Calculated properties

According to PET-OMat-S (machine-learned potential), VPdGa2 [P4/mmm, No. 123] has an elastic constant C44 of 61.14 GPa, a Poisson's ratio (Hill average) of 0.356, a longitudinal speed of sound in a polycrystal of 4.803 km/s, a transverse speed of sound in a polycrystal of 2.271 km/s and an elastic Debye temperature of 311.2 K.
At the r2SCAN+D3(BJ) level, AsSeF [P2_1/m, No. 11] (remark: doubtful) shows an electron effective mass of 0.54 m_e.
At the r2SCAN meta-GGA level, Zn2Mg2SeTe3 [R3m, No. 160] (uniaxial strain ε = -1% along [11-20]) shows a volume of 29.2 Å³/atom.
According to DFT-LDA, KTlPb2Cl6 [R3, No. 146] (+2% isotropic strain within the (10-10) plane) has a volume of 30.3 Å³/atom.
According to r2SCAN meta-GGA, Ag2CdSnSeS3 [Pm, No. 6] has a formation energy of -0.39 eV/atom.
Experiment gives unstrained Ba2LaRuO6 (P-1) an ordered moment of 1.96 μB (powder, for Ru, neutron diffraction). According to r2SCAN meta-GGA, Ba2LaRuO6 [R-3, No. 148] (uniaxial strain ε = -1% along [11-20]) (remark: not the ground state) has a largest spin moment on one atom of 1.819 μB, an energy relative to the unstrained cell of -0.047 meV/atom and a uniaxial stress, positive in tension of -0.144 GPa.
According to r2SCAN meta-GGA, Cs2NaZnF6 [Fm-3m, No. 225] (under 16 GPa) (remark: doubtful: the average over energy may be far from the value at the Fermi level itself, and can even change the other way) has a density of states within about 0.2 eV of the Fermi level of 1.036 states/eV per atom.
In the lab, unstrained BAs (F-43m) shows a volume of 13.63 Å³/atom (diffraction). At the GFN1-xTB (tight binding) level, wurtzite BAs [P6_3mc, No. 186] (uniaxial strain ε = -3% along [0001]) shows a volume of 12.8 Å³/atom.
At the GW (G₀W₀@HSE06) level, Mg3ZnSe3Te [Pm, No. 6] (using the Cd3ZnSe3Te cell parameters) shows a calculated band gap of 3.31 eV.
At the HSE06 hybrid DFT level, ZrAgZnIn [P4mm, No. 99] shows an elastic Debye temperature of 279.9 K.
At the WC level, MgCdSeS [P1, No. 1] shows an energy of mixing from MgCdS2 and MgCdSe2 in the P1 structure of -2.378 meV/atom.
At the r2SCAN meta-GGA level, Sc6NiRu2Ir3 [C2/m, No. 12] (+3% strain along the [010] axis, no transverse cell relaxation) shows a lowest optical phonon at the zone centre (negative if imaginary) of 101.6 cm⁻¹.
According to r2SCAN+rVV10, YSc3Al4Sn4 [Cm] (remark: doubtful: it includes the strain energy of another functional's geometry) has a formation energy of -0.47 eV/atom.
At the mBEEF level, CsPd2H [Fd-3m, No. 227] shows an electron effective mass of 0.49 m_e.
According to SevenNet-l3i5 (machine-learned potential), Ru2AlSi [Fm-3m, No. 225] (remark: without LO-TO splitting) has a highest zone-center phonon of 317 cm-1.
According to HISS+SOC, HfNiCuIn [F-43m, No. 216] (-1% isotropic strain within the (001) plane) has a density of states within about 0.2 eV of the Fermi level of 0.271 states/eV per atom, a mean Fermi velocity of 6.185 10⁵ m/s, an energy relative to the unstrained cell of 1.838 meV/atom and a mean in-plane stress, positive in tension of -1.917 GPa.
According to DFT (PBEsol), Al2B2P3As [P3m1, No. 156] has a density of states within about 0.2 eV of the Fermi level of 0.086 states/eV per atom, a shear modulus (Hill average) of 54.02 GPa, a Young's modulus (Hill average) of 137.7 GPa, an elastic constant C11 of 166.8 GPa, an elastic constant C12 of 61.02 GPa and an elastic constant C13 of 47.05 GPa.
At the r2SCAN meta-GGA level, Cs2Pt3Se4 [Fmmm, No. 69] shows a calculated band gap of 1.52 eV.
At the DFT (PBEsol) level, NaAlAsH [P63mc] shows a bulk modulus of 37 GPa.
According to r2SCAN meta-GGA, Cs2H6GeO6 [R-3, No. 148] has an electron effective mass of 0.43 m_e.
According to HSE06 hybrid DFT, Sc2Co [I4/mcm, No. 140] has a density of states within about 0.4 eV of the Fermi level of 0.813 states/eV per atom.
According to DFT (PBEsol), Ga7NSb6 [R3m] has a formation energy of 0.03 eV/atom.
According to HSE06 hybrid DFT, Y3ScAs3S [Amm2, No. 38] has a calculated band gap of 0.00 eV.
At the r2SCAN meta-GGA level, Cd4SnSe5 [I4/mmm] (-1% uniaxial strain along [110]) shows a density of states within about 0.2 eV of the Fermi level of 0.138 states/eV per atom, an energy relative to the unstrained cell of 0.600 meV/atom and a uniaxial stress, positive in tension of -0.910 GPa.
At the DFT-LDA level, Na2PbHgCl6 [R3, No. 146] shows a mean electronic relative permittivity of 3.932, a long-wavelength refractive index (mean over directions) of 1.983 and a birefringence (extraordinary less ordinary index) of 0.014.
According to r2SCANh, KAlSbH [R3m, No. 160] has a calculated band gap of 2.49 eV.
At the DFT (PBEsol) level, BaSrCa2Ge2 [Pmn2_1, No. 31] (remark: doubtful: the gap is so narrow that the bands may be inverted) shows an electron effective mass of 0.18 m_e.
At the DFT (PBEsol) level, Ti3Fe3Ir3In2Ga [Imm2] shows a longitudinal speed of sound in a polycrystal of 5.466 km/s, a transverse speed of sound in a polycrystal of 2.898 km/s and an elastic Debye temperature of 400.0 K.
At the MS1 level, RbLiCdS2 [P3m1] shows an electron effective mass of 0.25 m_e.
At the DFT (PBEsol) level, CuGe4S2Se3 [R3m, No. 160] shows a density of states within about 0.2 eV of the Fermi level of 0.339 states/eV per atom.
At the DFT (PBEsol) level, rhombohedral Al4C3 [R-3m, No. 166] (uniaxial strain ε = -1.5% along [1-100]) shows a calculated smallest direct gap of 1.866 eV.
At the r2SCAN meta-GGA level, CuAgB2S4 [I-4, No. 82] (+1.2% isotropic strain within the (100) plane) shows a volume of 15.3 Å³/atom.